First-principles data

Experiment gives Ni2CuSn (Fm-3m) a volume of 13.05 Å³/atom (diffraction). PET-OMat-S (machine-learned potential) gives Ni2CuSn (space group Pmmn) a volume of 13.3 Å³/atom.
DFT (r2SCAN) gives NaCl-type ScBi a volume of 27.2 Å³/atom.
SevenNet-0+D3(BJ) (machine-learned potential) predicts that In₅AlP₄As₂ (space group P3m1, #156) (+1% biaxial strain in the (11-20) plane) has a volume of 25.7 Å³/atom.
PET-OMat-S (machine-learned potential) gives NbRu₄Mo₅ (space group P4/mmm, #123) a formation energy of 0.21 eV/atom.